DFT results

Within MACE-MPA-0 (machine-learned potential), Sr2ZrRuO6 (space group I4/m) is found to have a mean atomic volume of 13.5 Å³/atom. Within PET-OMat-S (machine-learned potential), a (112̄0)-oriented surface of In₂AlNSb₂ (space group #156) (8.3 Å film) is found to have an E_surf of 0.13 J m-2. A neutral Nb vacancy in Nb (space group I4/mmm) (under +1.5% of biaxial strain in the (001) plane, 32-atom cell, from the pure elements) was studied in GFN1-xTB (tight binding), where its defect formation energy equals 0.55 eV. Measurements on Nb (Im-3m) find a vacancy formation energy of 2.65 eV (by positron annihilation). Within PET-MAD-S 1.6 (machine-learned potential), a v_Ir⁰ center (site 1 of 4) in IrAl (space group #156) (under -3% of biaxial strain in the (0001) plane, 32-atom cell, Ir-rich) is found to have a defect formation energy of 1.84 eV.